We ran DFT-r2SCAN on Er$_{16}$Ru$_3$Rh$_3$Pt$_{42}$ (R3m) and found that its formation energy per atom is -1.0 eV atom⁻¹. When YAgS$_2$ (0001) (R$\bar{3}$m) is calculated with DFT-r2SCAN, the specific surface energy is 0.3 J/m². We ran DFT-HSE06 on ZnBe$_4$O$_5$ (I$\bar{4}$) and found that its computed energy gap is 6.9 eV. When Ni3Rh2O6 (C2/m) is calculated with r²SCAN+U, the OER overpotential is 0.49 V, the ΔG_O* − ΔG_OH* is 1.25 eV and the OH adsorption free energy is 0.25 eV. We ran r²SCAN+rVV10 on rocksalt thallium monochloride and found that its volume per atom is 32 Å³ per atom. In experiments on TlCl (Pm-3m), the volume is 29.68 Å³/atom (diffraction). We ran DFT-HSE06 on Mg3Zn3Te4Se2 (P-4m2) and found that its computed smallest direct gap is 2.30 eV, its computed band gap with SOC is 2.01 eV, its volumetric mass density is 4.50 g/cm3 and its ΔE vs. competing phases is 13 meV/atom. We ran DFT-r2SCAN on 1T-zirconium disulphide and found that its computed energy gap is 1.4 eV. Measurements on it find a band gap of 1.7 eV (1T). When chromium heminitride (Cr$_2$N) (Pbcn) is calculated with DFT-r2SCAN, the magnetic moment per atom is 0.0 μB per atom.